First-principles data

When BaLaMn2O6 (P4/mmm) is calculated with r²SCAN, the maximum local moment m_max is 2.99 μ_B, the saturation magnetization is 0.69 T, the abs(P(EF)) is 100 % and the min(E_non-FM) − EFM is 19 meV per magnetic atom. Experiment gives it a saturation moment per atom of 0.6 μB (A-site ordered perovskite, tetragonal, in 5 T field, magnetization).
We ran r²SCAN on monoclinic SnNi2Hf2 (Pm) and found that its formation enthalpy is -0.5 eV/atom.
When trigonal Ca3N2 (P-3m1) is calculated with r²SCAN, the ρ_calc is 2.87 g/cm³, the decomposition energy (negative if stable) is 87 meV atom⁻¹ and the cohesion energy is 4.03 eV/atom. Measurements on Ca3N2 (γ, orthorhombic) find a density of 2.73 g/cm³ (theoretical density).
When Cs2ThO3 (P63/mcm) is calculated with r2SCAN+rVV10, the cell volume per atom is 22 Å3/atom.
When Sc2H (P-6m2) is calculated with GGA-PBE, the formation enthalpy is -0.3 eV/atom.
We ran r²SCAN on BaTa2O6 (P4/mmm) and found that its ρ_calc is 7.77 g/cm³, its decomposition energy (negative if stable) is 56 meV atom⁻¹ and its cohesion energy is 7.12 eV/atom. Experimentally, BaTa2O6 (hexagonal, P6/mmm) has a density of 7.65 g/cm³ (experimental density).
We ran r²SCAN on monoclinic In2BiKO6 (C2/m) and found that its cell volume per atom is 18 Å3/atom.
We ran r²SCAN on tetragonal ReNaO4 (I41/a) and found that its shear modulus of elasticity is 16 GPa and its modulus of elasticity in tension is 41 GPa.
When tetragonal VAuCu2S4 (P-42m) is calculated with r²SCAN, the formation enthalpy is -0.6 eV/atom.
We ran r2SCAN, harmonic on Ba2YNbO6 (Fm-3m) and found that its minimum optical phonon frequency at q = 0 (r2SCAN, imaginary given as negative) is -79 cm-1, its r2SCAN maximum zone-center phonon frequency without the nonanalytic correction is 808 cm-1, its lowest wavenumber of the cell-doubling phonons calculated with r2SCAN (negative if imaginary) is -21 cm-1, its largest imaginary phonon frequency (r2SCAN, given as negative, 0 if none) is -79 cm-1, its highest phonon frequency calculated with r2SCAN is 808 cm-1 and its octahedral rotation mode frequency (r2SCAN, negative means imaginary) is -79 cm-1. Experiment gives Ba2YNbO6 (Fm-3m) a highest zone-centre phonon of 806 cm⁻¹ (powder, Raman).
We ran r²SCAN on rhombohedral Cr2MnTe2Se2 (R3m) and found that its formation enthalpy is -0.7 eV/atom.
We ran r2SCAN+rVV10 on KBOS (Cc) and found that its formation enthalpy is -1.8 eV/atom.